formula & symmetry & system & method & remark & result & experimental value \\
\hline
BaC2N2S2 & No. 15 & point defect V(N)⁰, 28-atom host supercell & LDA & - & calculated widest gap near the Fermi level 2.391 eV; calculated gap between filled and empty levels 0.000 eV & - \\
ScInAlN3 & No. 156 & point defect V(N)⁰ (next to 3 Al and 3 Sc), 24-atom host supercell & HSE03 & - & calculated widest gap near the Fermi level 1.234 eV; calculated gap between filled and empty levels 0.000 eV & - \\
InGa3Te2Se2 & No. 156 & point defect Ga(i)⁰, 32-atom host supercell & PBE+D3 & - & calculated widest gap near the Fermi level 0.362 eV; calculated gap between filled and empty levels 0.000 eV & - \\
GeSi5N8 & I-4 & neutral Ge-on-Si antisite (site 2 of 2), 28-atom cell & PBE & - & calculated widest gap near the Fermi level 3.394 eV; calculated gap between filled and empty levels 3.394 eV & - \\
GeSi2N4 & No. 74 & point defect C(N) (next to 1 Ge and 3 Si), 12.5% C doping & PBEsol & - & calculated widest gap near the Fermi level 0.792 eV; calculated gap between filled and empty levels 0.000 eV & - \\
Pb4SnSe3Te2 & No. 8 & - & HSE06 & - & calculated widest gap near the Fermi level 0.736 eV; calculated gap between filled and empty levels 0.736 eV & - \\
SiGe & No. 156 & - & PBE & - & calculated widest gap near the Fermi level 0.364 eV; calculated gap between filled and empty levels 0.364 eV & Si0.5Ge0.5 (alloy, amorphous): optical gap = 1.43 eV (film, hydrogenated a-Si,Ge:H, about 50 at.% Ge, magnetron sputtered, Tauc plot) \\
CaWO4 & I41/a & - & HSE06@PBE & - & calculated widest gap near the Fermi level 5.838 eV; calculated gap between filled and empty levels 5.838 eV & - \\
Ge3Br2I4 & No. 164 & - & rev-vdW-DF2 & - & calculated widest gap near the Fermi level 1.178 eV; calculated gap between filled and empty levels 1.178 eV & - \\
ZnTe & No. 216 & point defect Sb(Te), site fraction 1/16 & PBE & - & calculated widest gap near the Fermi level 1.415 eV; calculated gap between filled and empty levels 0.000 eV & undoped ZnTe (cubic, F-43m): band gap = 2.25 eV (300 K) \\
WSSe & - & point defect N(S) in a sheet, site fraction 1/12 & HSE06 & - & calculated widest gap near the Fermi level 1.435 eV; calculated gap between filled and empty levels 0.713 eV; net spin moment of the cell 1 μB; largest spin moment on one atom 0.242 μB & - \\
LiBiO3 & R-3 & - & HSE06 & - & calculated widest gap near the Fermi level 2.658 eV; calculated gap between filled and empty levels 2.658 eV & LiBiO3 (Pccn): band gap = 1.63 eV \\
Ag3Cu5O4 & No. 8 & - & HSE06 & - & calculated widest gap near the Fermi level 1.424 eV; calculated gap between filled and empty levels 1.424 eV & - \\
GeSi5 & No. 119 & point defect Si(Ge)⁰, 30-atom host supercell & MS2 & - & calculated widest gap near the Fermi level 1.035 eV; calculated gap between filled and empty levels 1.035 eV & - \\
MgZnO2 & No. 8 & point defect Zn(i)⁰, 36-atom host supercell & PBE0@PBE & - & calculated widest gap near the Fermi level 2.471 eV; calculated gap between filled and empty levels 1.891 eV & MgZnO2 (alloy, P63mc): band gap = 4.5 eV (film) \\
GaGeTe & R-3m & neutral Cu interstitial, 24-atom cell & rSCAN & - & calculated widest gap near the Fermi level 0.416 eV; calculated gap between filled and empty levels 0.000 eV & - \\
orthorhombic MgSiN2 & - & - & PBEsol & - & calculated widest gap near the Fermi level 4.056 eV; calculated gap between filled and empty levels 4.056 eV & band gap = 5.6 eV (wurtzite-type superstructure, orthorhombic, powder, X-ray absorption and emission spectroscopy) \\
CdZnSe2 & No. 156 & point defect S(Se) (next to 1 Cd and 3 Zn), site fraction 1/18 & LDA & - & calculated widest gap near the Fermi level 0.610 eV; calculated gap between filled and empty levels 0.610 eV & undoped CdZnSe2 (alloy, F-43m): band gap = 2.1 eV (experimental value quoted from Adachi's 2009 compilation) \\
wurtzite CdSe & - & point defect Cl(Se), site fraction 1/18 & PBEsol & - & calculated widest gap near the Fermi level 0.474 eV; calculated gap between filled and empty levels 0.000 eV & undoped CdSe (P63mc): band gap = 1.7 eV (bulk) \\
HgZn3S4 & No. 115 & biaxially strained by +1.2% in the ordered crystal's own (001) plane & HSE06 & - & calculated widest gap near the Fermi level 2.303 eV; calculated gap between filled and empty levels 2.303 eV & - \\
B1 PbTe & - & point defect As(Te), site fraction 1/16 & PBEsol & - & calculated widest gap near the Fermi level 0.445 eV; calculated gap between filled and empty levels 0.000 eV & undoped PbTe (Fm-3m): band gap = 0.31 eV (direct) \\
GaAlPAs & P3m1 & Si substituting for Ga (next to 3 As and 1 P), 1 in 8 & r²SCAN & - & calculated widest gap near the Fermi level 1.139 eV; calculated gap between filled and empty levels 0.000 eV & - \\
MgLiN & Imm2 & under -2.4% of biaxial strain in the (110) plane & HSEsol & - & calculated widest gap near the Fermi level 3.415 eV; calculated gap between filled and empty levels 3.415 eV & unstrained MgLiN (alloy, Fm-3m): band gap = 3.3 eV \\
Ba2BiSbO4Cl2 & No. 38 & point defect V(Cl)⁰ (21-fold site), 30-atom host supercell & HSE06 & - & calculated widest gap near the Fermi level 2.911 eV; calculated gap between filled and empty levels 0.692 eV; net spin moment of the cell 1 μB; largest spin moment on one atom 0.016 μB & - \\
WMoS2Se2 & No. 187 & - & LDA & - & calculated widest gap near the Fermi level 0.891 eV; calculated gap between filled and empty levels 0.891 eV & WMoS2Se2 (alloy, P63/mmc): optical gap = 1.74 eV (nanostructure, UV-Vis absorbance) \\
InGaAl2O6 & No. 146 & point defect Ga(In)⁰, 40-atom host supercell & HSE06@PBE & - & calculated widest gap near the Fermi level 4.927 eV; calculated gap between filled and empty levels 4.927 eV & - \\
Na3SbO3 & No. 217 & - & rSCAN & - & calculated widest gap near the Fermi level 3.347 eV; calculated gap between filled and empty levels 3.347 eV & - \\
GaAl5N6 & No. 8 & point defect O(N) (site 2 of 6), site fraction 1/18 & LDA & - & calculated widest gap near the Fermi level 3.312 eV; calculated gap between filled and empty levels 0.000 eV & - \\
Ga3YN4 & No. 156 & - & PBE & - & calculated widest gap near the Fermi level 1.640 eV; calculated gap between filled and empty levels 1.640 eV & - \\
CdZn2O3 & No. 146 & point defect Cl(O) (site 2 of 4), site fraction 1/12 & BLYP & - & calculated widest gap near the Fermi level 0.346 eV; calculated gap between filled and empty levels 0.000 eV & - \\
zincblende ZnS & - & point defect Se(S), site fraction 1/16 & HSE06@PBE & - & calculated widest gap near the Fermi level 3.308 eV; calculated gap between filled and empty levels 3.308 eV & undoped ZnS (sphalerite, F-43m): band gap = 3.6 eV \\
GaAlN2 & No. 160 & point defect Sn(Ga) (site 2 of 4), 25% Sn doping & rev-vdW-DF2 & doubtful: the moment doesn't fit the electron count, so bands are partly filled on this k-mesh & calculated widest gap near the Fermi level 0.761 eV; calculated gap between filled and empty levels 0.000 eV & - \\